First-principles data

HSE06+D3 run on LiAlP2S6 in P-31c finished: calculated minimum direct band gap = 3.70 eV, mass density = 2.57 g cm⁻³, signed distance to the hull of all other phases (positive above) = -26 meV per atom
HSE06 run on ScIn3Ga6O12N2 in P3m1 finished: calculated minimum direct band gap = 2.46 eV, calculated energy gap including spin-orbit interaction = 2.46 eV
HSE06 run on NaAg3Ti2Se6 in Cm finished: calculated minimum direct band gap = 1.17 eV
HSE06 run on ZnGaPS in R3m finished: calculated minimum direct band gap = 2.85 eV, calculated energy gap including spin-orbit interaction = 2.74 eV
HSE06 run on Ag2MgSiTe4 in Pc finished: calculated minimum direct band gap = 1.87 eV
HSE06 run on AlSi4C4N in Cmc2_1 finished: calculated minimum direct band gap = 3.95 eV, mass density = 3.24 g cm⁻³, signed distance to the hull of all other phases (positive above) = 25 meV per atom
r2SCAN+U run on FeAl(BO3)2 in C2 finished: calculated minimum direct band gap = 1.62 eV
HSE06 run on Cs3KSnO4 in Cc finished: calculated minimum direct band gap = 4.01 eV, calculated energy gap including spin-orbit interaction = 4.01 eV
HSE06+D3 run on Ca3MgTeSeBr4 in R3m finished: calculated minimum direct band gap = 3.36 eV, mass density = 3.92 g cm⁻³
HSE06 run on Ag2ZnSiTe4 in I-4 finished: calculated minimum direct band gap = 1.56 eV
HSE06 run on half-Heusler LuPtSb finished: calculated minimum direct band gap = 0.42 eV
HSE06 run on hexagonal Li2O2 in P63/mmc finished: calculated minimum direct band gap = 4.28 eV [measured: optical gap 3.0 eV (powder, 295 K, UV/Vis diffuse reflectance)]
HSE06 run on Cs2Cu2GeTe4 in Ibam finished: calculated minimum direct band gap = 1.28 eV, calculated energy gap including spin-orbit interaction = 0.98 eV
PBE0 run on Ra2LuTaO6 in Fm-3m finished: calculated minimum direct band gap = 5.91 eV, calculated energy gap including spin-orbit interaction = 5.74 eV, mass density = 9.90 g cm⁻³, signed distance to the hull of all other phases (positive above) = -78 meV per atom
HSE06 run on SnTc2O8 in P-3 finished: calculated minimum direct band gap = 2.35 eV
HSE06 run on Sr5Ti2N6 in C2/c finished: calculated minimum direct band gap = 2.58 eV, calculated energy gap including spin-orbit interaction = 2.58 eV, mass density = 4.29 g cm⁻³, signed distance to the hull of all other phases (positive above) = 29 meV per atom
HSE06 run on NiAs-type BaO in P63/mmc finished: calculated minimum direct band gap = 3.84 eV [measured: BaO (NaCl type, Fm-3m): smallest direct gap 3.98 eV (single crystal, 2 K, direct gap at X point)]
HSE06 run on Sr5Ge2N6 in C2/c finished: calculated minimum direct band gap = 2.73 eV, mass density = 4.94 g cm⁻³, signed distance to the hull of all other phases (positive above) = 18 meV per atom
r2SCAN+U run on Cu2ZnTi2Ta2O12 in Pnn2 finished: calculated minimum direct band gap = 2.11 eV
HSE06 run on CuCd2AlSe4 in I-42m finished: calculated minimum direct band gap = 1.80 eV
r2SCAN+rVV10 run on PtGeTe in P2_13 finished: calculated minimum direct band gap = 0.74 eV
HSE06 run on NaZn2ScO4 in R-3m finished: calculated minimum direct band gap = 3.79 eV
r2SCAN+U run on MgCrP2O7 in C2 finished: calculated minimum direct band gap = 2.27 eV
HSE06 run on Bi3PTe2Br2 in R3m finished: calculated minimum direct band gap = 1.04 eV